With GGA-PBEsol, we obtain for intermetallic Nb₂VCr in No. 65 a volume of 14.8 Å³/atom.
Calculations on Hf4InGeN2 in P-6m2 with r²SCAN yield a lattice constant a of 3.229 Å and a lattice constant c of 14.06 Å.
With rMS-RPBEl, we obtain for the (311) surface of alpha′-Ag3In in Pm-3m (7.5 Å film) a work function of 4.09 eV.
Calculations on a sheet of Re2S3Se in P-1 (1 layer) with r²SCAN+D3(BJ) yield a theoretical smallest direct gap of 1.427 eV.
With HSE12s, we obtain for ordered LaIn₀.₂₅Ga₀.₇₅(112̄0) in No. 166 (5.3 Å thin film) (remark: doubtful: the cells may differ in a second way, such as a distortion that only some of them made, so their differences needn't come from the stated change) a work function of 2.94 eV.
Calculations on chalcopyrite GaAgSe₂ with MACE-MPA-0 (machine-learned potential) yield an elastic constant C44 of 20.54 GPa, a Poisson's ratio (Hill average) of 0.347, a longitudinal speed of sound in a polycrystal of 3.532 km/s, a transverse speed of sound in a polycrystal of 1.710 km/s and an elastic Debye temperature of 193.5 K. Experimentally, it has a C44 of 21.2 GPa (inelastic neutron scattering) and a Debye temperature of 156 K (chalcopyrite).
With DFT-LDA, we obtain for a sheet of yttrium bromide YBr₃ in No. 148 (N = 4 layers) an ionization potential of 7.47 eV.
Calculations on sulfur-site chlorine (ClS) (site 2 of 3) in a sheet of ordered SnS₁.₂Se₀.₈ (1 out of 12) with HSE (remark: doubtful) yield a work function of 4.88 eV.
With HISS, we obtain for the copper telluride Cu₂Te in No. 12 a density of states within about 0.4 eV of the Fermi level of 0.145 states/eV per atom.
With DD-PBE0, we obtain for germanium-site gallium (GaGe) (6-fold site) in titanite-type CaGe₂O₅ in No. 15 (1 out of 8) a net spin moment of the cell of 1 μB.
With GGA-PBEsol, we obtain for a (101̄0) slab of titanium cobalt germanide Ti₂Co₃Ge in No. 194 (4.2 Å thin film) a work function of 4.21 eV.
With EV93, we obtain for the (11-20) surface of FeCoNi2 in P-3m1 (3.7 Å film) a work function of 3.77 eV.
With HSE, we obtain for a (112̄0) slab of gold tin antimonide Au₂SnSb in No. 160 (6.2 Å thin film) a theoretical band gap of 0.00 eV.
Calculations on intermetallic PdNiCu₂(101̄0) in No. 166 (6.0 Å thin film) with HSE (remark: doubtful: it includes the strain energy of another functional's geometry) yield a surface energy of 1.48 J/m2.
Calculations on Re substituting for Pb in tetragonal PbTiO3 in P4mm (1 in 8) with PBEsol+U yield a net spin moment of the cell of 3 μB and a largest spin moment on one atom of 1.997 μB.
With HSE, we obtain for a neutral Pd vacancy (10-fold site) in TiPd5Sb in P4/mmm (28-atom cell) a density of states within about 0.4 eV of the Fermi level of 0.361 states/eV per atom.
With r²SCAN, we obtain for intermetallic La₃Zn₈GaIn₃ in No. 1 (pair in the far arrangement) (remark: doubtful: the reference from which the result counts may be unsound) an interaction energy of the pair (negative for attraction) of -0.004 eV.
With r²SCAN+SOC, we obtain for a neutral silicon-on-gallium antisite (SiGa) in calcium iridium gallium silicide Ca₂Ir₂GaSi in No. 99 (supercell size: 24 atoms) a density of states within about 0.4 eV of the Fermi level of 0.405 states/eV per atom.
Calculations on intermetallic TaAu₅(010) in No. 38 (8.4 Å thin film) with GGA-PBEsol (remark: doubtful: the cells may differ in a second way, such as a distortion that only some of them made, so their differences needn't come from the stated change) yield a mean distance to the nearest neighbour of 2.690 Å, a distance between the film's outermost nuclei of 9.005 Å and a shortest distance between two atoms of 2.554 Å.
Calculations on ordered Cs₀.₂₅Rb₀.₇₅Se₃ in No. 1 with r²SCAN yield a formation energy of -0.62 eV/atom.
With GGA-PBEsol, we obtain for the barium nickel germanide BaNi₂Ge in No. 194 a density of states within about 0.2 eV of the Fermi level of 0.785 states/eV per atom, a shear modulus (Hill average) of 29.63 GPa, a Young's modulus (Hill average) of 78.65 GPa, an elastic constant C11 of 171.3 GPa, an elastic constant C12 of 67.38 GPa and an elastic constant C13 of 31.13 GPa.
With GGA-PBEsol, we obtain for the (100) surface of HfNb2IrO8 in Cmmm (10.2 Å film) a density of states within about 0.2 eV of the Fermi level of 0.416 states/eV per atom.
With HLE16, we obtain for vanadium-site iron (Fe_V) in magnesium vanadium oxide MgVO₃ in No. 63 (1 out of 8) a theoretical widest gap near the Fermi level of 0.950 eV and a theoretical gap between filled and empty levels of 0.000 eV.
Calculations on orthorhombic perovskite RuCaO₃(001) (10.6 Å thin film) with r²SCAN+rVV10 (remark: doubtful: it includes the strain energy of another functional's geometry) yield a surface energy of 1.66 J/m2.
Calculations on a (10-10) film of intermetallic MgSc₃In₂ (~9 Å thick ({211} of the parent cubic lattice), outermost In replaced by Al) with GGA-PBEsol yield a work function of 3.65 eV.
Calculations on IrSi in P21/c with HSE (remark: doubtful: it includes the strain energy of another functional's geometry) yield a formation energy of -0.82 eV/atom. In the lab, IrSi (Pnma) shows a formation enthalpy of -134 kJ/mol (298 K).
With r²SCAN, we obtain for intermetallic MnFeCo₄Ni₄ in No. 25 a density of states within about 0.4 eV of the Fermi level of 0.871 states/eV per atom, a spin polarisation near the Fermi level of -65.88 % and a largest spin moment on one atom of 3.468 μB.
With rSCAN, we obtain for the titanium thallium tin carbide Ti₆TlSnC₂ in No. 225 (remark: doubtful: it includes the strain energy of another functional's geometry) an energy of mixing from Ti3SnC and Ti3TlC in the Pm-3m structure of -9.716 meV/atom.
Calculations on the (110) surface of Rb2CdZn2O4 in C2/m (9.8 Å film) with r²SCAN (remark: doubtful: the cells may differ in a second way, such as a distortion that only some of them made, so their differences needn't come from the stated change) yield a theoretical smallest direct gap of 2.180 eV.
With HSE, we obtain for AuAgCaGeS₂Se₂ in No. 5 a volume of 25.7 Å³/atom.
With GGA-PBEsol, we obtain for the (11-20) surface of Cd3ZnS2Te2 in P3m1 (8.5 Å film) a surface energy of 0.24 J/m2.
With GGA-PBEsol, we obtain for a neutral vacant arsenic site (VAs) in ordered In₀.₂Al₀.₈P₀.₈As₀.₂ in No. 160 (pure-element reservoirs, 40-atom supercell) a formation energy of 3.75 eV.